{"compound": "ordered Cd0.875Zn0.125Te", "space_group": "No. 216", "method": "r2SCAN+rVV10", "mean linear expansion coefficient α at 1000 K [10⁻⁶/K]": 5.7, "mean linear expansion coefficient α at 1300 K [10⁻⁶/K]": 5.7}
{"compound": "MnO3Si clinopyroxene", "method": "r2SCAN+U", "mean linear expansion coefficient α at 100 K [10⁻⁶/K]": 5.2, "mean linear expansion coefficient α at 200 K [10⁻⁶/K]": 7.9, "mean linear expansion coefficient α at 300 K [10⁻⁶/K]": 9.0, "mean linear expansion coefficient α at 400 K [10⁻⁶/K]": 9.6, "mean linear expansion coefficient α at 500 K [10⁻⁶/K]": 10.0, "mean linear expansion coefficient α at 700 K [10⁻⁶/K]": 10.4}
{"compound": "S4V3", "space_group": "No. 12", "method": "DFT (r2SCAN)", "mean linear expansion coefficient α at 100 K [10⁻⁶/K]": 4.6, "mean linear expansion coefficient α at 200 K [10⁻⁶/K]": 9.0, "mean linear expansion coefficient α at 300 K [10⁻⁶/K]": 10.6, "mean linear expansion coefficient α at 400 K [10⁻⁶/K]": 11.2, "mean linear expansion coefficient α at 500 K [10⁻⁶/K]": 11.6, "mean linear expansion coefficient α at 700 K [10⁻⁶/K]": 11.9}
{"compound": "Bi2Si3O9", "space_group": "P63/m", "method": "DFT (r2SCAN)", "mean linear expansion coefficient α at 200 K [10⁻⁶/K]": 5.2, "mean linear expansion coefficient α at 300 K [10⁻⁶/K]": 5.9, "mean linear expansion coefficient α at 400 K [10⁻⁶/K]": 6.4, "mean linear expansion coefficient α at 500 K [10⁻⁶/K]": 6.7, "mean linear expansion coefficient α at 700 K [10⁻⁶/K]": 7.1, "mean linear expansion coefficient α at 1000 K [10⁻⁶/K]": 7.4}
{"compound": "BaPd5", "space_group": "No. 191", "method": "DFT (r2SCAN)", "mean linear expansion coefficient α at 1000 K [10⁻⁶/K]": 13.3, "mean linear expansion coefficient α at 1300 K [10⁻⁶/K]": 13.5}
{"compound": "γ-O7Si2Y2", "space_group": "No. 14", "method": "DFT (r2SCAN)", "mean linear expansion coefficient α at 1000 K [10⁻⁶/K]": 3.3, "mean linear expansion coefficient α at 1300 K [10⁻⁶/K]": 3.4}
{"compound": "orthorhombic B2Ru", "method": "DFT (r2SCAN)", "mean linear expansion coefficient α at 1000 K [10⁻⁶/K]": 7.3, "mean linear expansion coefficient α at 1300 K [10⁻⁶/K]": 7.5}
{"compound": "Mg3ZnSe4", "space_group": "P-43m", "method": "r2SCAN+rVV10", "mean linear expansion coefficient α at 1000 K [10⁻⁶/K]": 6.9, "mean linear expansion coefficient α at 1300 K [10⁻⁶/K]": 6.9}
{"compound": "ordered In0.5Ga0.5N", "space_group": "No. 122", "method": "DFT (r2SCAN)", "mean linear expansion coefficient α at 200 K [10⁻⁶/K]": 2.6, "mean linear expansion coefficient α at 300 K [10⁻⁶/K]": 3.9, "mean linear expansion coefficient α at 400 K [10⁻⁶/K]": 4.7, "mean linear expansion coefficient α at 500 K [10⁻⁶/K]": 5.2, "mean linear expansion coefficient α at 700 K [10⁻⁶/K]": 5.6, "mean linear expansion coefficient α at 1000 K [10⁻⁶/K]": 5.9}
{"compound": "Co3V2O8", "space_group": "Cmc21", "method": "r2SCAN+U", "mean linear expansion coefficient α at 100 K [10⁻⁶/K]": 3.1, "mean linear expansion coefficient α at 200 K [10⁻⁶/K]": 6.3, "mean linear expansion coefficient α at 300 K [10⁻⁶/K]": 7.7, "mean linear expansion coefficient α at 400 K [10⁻⁶/K]": 8.4, "mean linear expansion coefficient α at 500 K [10⁻⁶/K]": 8.8, "mean linear expansion coefficient α at 700 K [10⁻⁶/K]": 9.2, "expt.": "Co3V2O8 (Cmce): linear thermal expansion coefficient = 7.5 10⁻⁶/K (295 K)"}
{"compound": "N8SiTi7", "space_group": "No. 225", "method": "DFT (r2SCAN)", "mean linear expansion coefficient α at 1000 K [10⁻⁶/K]": 11.1, "mean linear expansion coefficient α at 1300 K [10⁻⁶/K]": 11.4}
{"compound": "Hf2N2Zr", "space_group": "No. 166", "method": "DFT (r2SCAN)", "mean linear expansion coefficient α at 1000 K [10⁻⁶/K]": 7.5, "mean linear expansion coefficient α at 1300 K [10⁻⁶/K]": 7.6}